Task: estimate the DFT-HSE06 result for Y2Si2O7 (C2/m) (on the lattice of Sc2Si2O7).
Answer: theoretical band gap 7.03 eV

Q: What does DFT-r2SCAN give for SnGeSi2O8 (C2/m)?
A: The bulk modulus is 272 GPa.

Q: What does HSE12 give for MoCuO4-III (P-1) (remark: not the ground state)?
A: The volume is 11.3 Å³/atom.
As measured, MoCuO4 (P-1) has a volume of 11.13 Å³/atom (diffraction).

Q: What does DFT-r2SCAN give for Hg2Cd2STe3 (Pmm2) (remark: doubtful: the gap is so narrow that the bands may be inverted)?
A: The mean electron effective mass is 0.03 m_e.

Q: What does GFN1-xTB (tight binding) give for Si2Ge3C (Imm2) (+0.5% biaxial strain in the (001) plane)?
A: The density of states within about 0.2 eV of the Fermi level is 0.027 states/eV per atom, the energy relative to the unstrained cell is 0.374 meV/atom and the mean in-plane stress, positive in tension is 0.650 GPa.

Q: What does DFT-PBEsol give for BeGeSb2 (I-42d)?
A: The lowest optical phonon at the zone centre (negative if imaginary) is 64.90 cm⁻¹, the mean lattice thermal conductivity at 300 K is 32.25 W/(m K), the lattice thermal conductivity across the c axis at 300 K is 32.38 W/(m K) and the mean lattice thermal conductivity at 300 K with a single isotope of each element is 33.88 W/(m K).

Task: estimate the PET-OMAD-S (machine-learned potential) result for SrBe2PAs (I4mm) (remark: without LO-TO splitting).
Answer: highest zone-center phonon frequency 533 cm-1

Q: What does vdW-DF3-opt1 give for Sc8CoIr (P-1)?
A: The volume is 20.3 Å³/atom.

Q: What does DFT-PBEsol give for chalcopyrite ZnSiAs2 (at 1.5 GPa) (remark: doubtful)?
A: The mean electronic relative permittivity is 12.78 and the long-wavelength refractive index (mean over directions) is 3.575.
As measured, ZnSiAs2 (I-42d) at ambient pressure has an electronic permittivity of 10.308 (in the basal plane) and a refractive index of 3.1 (experimental value quoted from a compilation).

Task: estimate the DFT-PBEsol result for Au2ThRb2S4 (C2/m) (remark: doubtful: this method may have relaxed the cell to another structure than the given one).
Answer: static dielectric constant 15.5

Task: estimate the DFT-HSE06 result for ordered Mg0.25Hg0.75O (I4/mmm).
Answer: density of states within about 0.2 eV of the Fermi level 0.059 states/eV per atom

Q: What does AK13 give for AlIn3P2Sb2 (Cmm2)?
A: The hole mass (harmonic mean over directions) is 0.220 m_e.